DFT (PBEsol) predicts that ordered Hf$_{0.25}$Zr$_{0.5}$Ti$_{0.25}$O$_{2}$ [Pm, No. 6] (+1% [001] uniaxial strain) has a m$_{e}$* of 1.18 m0.

DFT (PBE) predicts that YSc$_{2}$N$_{3}$ [C2/m, No. 12] ((100) biaxial strain, ε = +0.5%) has a longest Sc bond length in the first coordination shell of 2.338 Å and an out-of-plane strain normal to (100) of -0.213 %.

DFT (PBE) predicts that GaAlP2 [Cm] has a m$_{e}$* of 0.22 m0.

In experiments on Mg0.5Zn0.5O (alloy, P63mc), the band gap is 4.5 eV (film). PBE0@PBE gives ordered Mg$_{0.5}$Zn$_{0.5}$O [Pmc2$_{1}$, No. 26] (-1% [100] uniaxial strain) a calculated lowest direct band-gap energy E$_{dir}$ of 4.627 eV.

In experiments on unstrained HfN (Fm-3m), the volume is 11.53 Å³/atom (diffraction). revPBE gives rock salt HfN [Fm$\bar{3}$m, No. 225] ((001) biaxial strain, ε = -0.8%) a cell volume per atom of 11.8 Å3/atom.

PW91 predicts that ordered LiTa$_{0.5}$Nb$_{0.5}$O$_{3}$ [P4/m, No. 83] (remark: doubtful: it includes the strain energy of another functional's geometry) has an E$_{form}$ of -2.61 eV atom⁻¹.

AM05 predicts that ordered BaZr$_{0.5}$Ti$_{0.5}$O$_{3}$ [P4mm, No. 99] (remark: doubtful: it includes the strain energy of another functional's geometry) has a relative energy vs. the Fm$\bar{3}$m polymorph of -1.01 meV/atom.

SevenNet-0 (machine-learned potential) predicts that Lu$_{2}$GeSiO$_{7}$ [Pm, No. 6] has a cell volume per atom of 12.9 Å3/atom.